Computed values

tin disulfide (SnS$_2$) (space group Fd$\bar{3}$m, #227) | r2SCAN meta-GGA | mean atomic volume 23.6 Å^3/atom
gallium arsenide (GaAs) | r2SCAN meta-GGA | mean atomic volume 22.8 Å^3/atom; vs experiment: volume = 22.59 Å³/atom (diffraction)
bct Sn (space group I4/mmm) | GFN1-xTB (tight binding) | mean atomic volume 19.8 Å^3/atom; vs experiment: volume = 29.51 Å³/atom (diffraction)
Ba2 O9 Sr1 Ti3 (space group P4mm, #99), -1.2% isotropic strain within the (001) plane | GGA-PBEsol | mean atomic volume 12.4 Å^3/atom
CuIn2O4 (space group Fd-3m) | r2SCAN meta-GGA | mean atomic volume 12.7 Å^3/atom; vs experiment: CuIn2O4 (I4/mmm): volume = 13.51 Å³/atom (diffraction)
Ge4 Ni1 Pt2 Zr1 (space group Pm, #6), uniaxial strain ε = -1% along [010] | GGA-PBEsol | mean atomic volume 16.4 Å^3/atom
ScPb2NbO6 (space group Amm2) | GGA-PBE | mean atomic volume 14.4 Å^3/atom
Ge1 Hf1 N8 Si4 (space group Pm, #6), uniaxial strain ε = +1.5% along [010] | MACE-MPA-0 (machine-learned potential) | mean atomic volume 12.0 Å^3/atom